| formula | space group | system | functional | volume [Å³/atom] | observed |
|---|---|---|---|---|---|
| TiNiSb | F-43m | - | LDA | 16 | volume = 16.87 Å³/atom (diffraction) |
| SrPbSe2 | P4/mmm | - | PET-OMAD-S (machine-learned potential) | 29 | - |
| InAl2N3 | P-3m1 | - | PET-MAD-S 1.6 (machine-learned potential) | 10 | - |
| AlB2-type ZrB2 | - | +0.5% isotropic strain within the (10-10) plane | PBEsol | 10 | unstrained ZrB2 (P6/mmm): volume = 10.18 Å³/atom (diffraction) |
| AlSb | F-43m | uniaxially strained by +3% along [110] | PBE | 31 | unstrained AlSb (F-43m): volume = 28.86 Å³/atom (diffraction) |
| BaBe2N2 | I4/mcm | - | PBEsol | 13 | - |
| rhombohedral AlF3 | - | - | PET-MAD-S 1.6+D3(BJ) (machine-learned potential) | 10 | volume = 10.92 Å³/atom (diffraction) |
| PdAuCu6 | Fm-3m | - | PBEsol | 13 | - |
| Zr | Fm-3m | - | PET-OMat-S (machine-learned potential) | 23 | Zr (Im-3m): volume = 23.72 Å³/atom (diffraction) |
| cubic ZnSe | - | +1.6% isotropic strain within the (001) plane | Stillinger-Weber (force field) | 23 | unstrained ZnSe (F-43m): volume = 22.55 Å³/atom (diffraction) |
| rutile-type RuO2 | - | +2% isotropic strain within the (001) plane | MACE-MPA-0 (machine-learned potential) | 11 | unstrained RuO2 (P42/mnm): volume = 10.45 Å³/atom (diffraction) |
| PtS | P42/mmc | at 12 GPa | PBEsol | 17 | PtS (P42/mmc) at ambient pressure: volume = 18.36 Å³/atom (diffraction) |